{"formula": "Co3NiC2", "sg": "Pm", "xc": "PBEsol", "electronic DOS in a window of about ±0.2 eV centered on the Fermi energy [states/eV per atom]": 0.612}
{"formula": "rhombohedral ordered ScGa0.5Al0.5O3", "sg": "#146", "case": "+3% biaxial strain in the (0001) plane, other dimensions held", "xc": "MS2", "remark": "doubtful", "directionally averaged hole effective mass (harmonic mean) [m₀]": 1.099}
{"formula": "RbAg7Fe2O6", "sg": "C2/m", "xc": "r2SCAN", "magnetic moment [Bohr magnetons per atom]": 0.00}
{"formula": "rhombohedral HgSiAsBi", "sg": "#160", "xc": "PBE", "electronic DOS in a window of about ±0.2 eV centered on the Fermi energy [states/eV per atom]": 0.583, "Fermi-surface average of vF [10⁵ m/s]": 3.328}
{"formula": "tetragonal Co3Pt2Ni3", "sg": "#115", "case": "+1% biaxial strain in the (001) plane", "xc": "PBEsol", "magnetic moment [Bohr magnetons per atom]": 1.00}
{"formula": "B1 zirconium mononitride", "case": "+1% uniaxial strain along [111]", "xc": "PBEsol", "volume [Å3/atom]": 11.8, "observed": "unstrained ZrN (Fm-3m): volume = 11.99 Å³/atom (diffraction)"}
{"formula": "SnGe3Se4", "sg": "Pm", "case": "+1.5% biaxial strain in the (001) plane", "xc": "rev-vdW-DF2", "cell length a [angstrom]": 4.482, "cell length b [angstrom]": 4.023, "c [angstrom]": 11.13, "density [g cm⁻³]": 5.396, "⟨dNN⟩ [angstrom]": 2.614, "shortest Sn nearest-neighbour distance [angstrom]": 2.794}
{"formula": "monoclinic PbSi2Ge3", "sg": "#8", "case": "+0.75% biaxial strain in the (100) plane", "xc": "PBEsol", "volume [Å3/atom]": 24.4}